First-principles data

Crystal & Space group & Case & Functional & net magnetic moment μ [μ_B/atom] & experimental value \\
\hline
cubic LiBa$_{2}$TiO$_{6}$ & Fm-3m, cubic & - & r2SCAN+SOC & 0.30 & - \\
rhombohedral NiGeO$_{3}$ & R-3, rhombohedral & - & r2SCAN+SOC & 0.40 & - \\
hexagonal FeNi$_{5}$ & P-6m2, hexagonal & - & AM05+SOC & 0.95 & - \\
monoclinic BaMnSO & P2$_{1}$/m, monoclinic & (010) in-plane biaxial strain of +2% & N12-SX & 0.00 & - \\
cubic MoCo$_{3}$ & Pm-3m, cubic & - & LAK & 1.78 & - \\
monoclinic Mg$_{2}$VO$_{4}$ & C2/m, monoclinic & - & r²SCAN & 0.14 & - \\
monoclinic MnFeAuC & P2/m, monoclinic & - & r²SCAN & 1.18 & - \\
Heusler NbCo2Al & Fm-3m & +1.6% biaxial strain in the (001) plane & r²SCAN & 0.50 & unstrained NbCo2Al (Fm-3m): saturation moment per atom = 0.3375 μB \\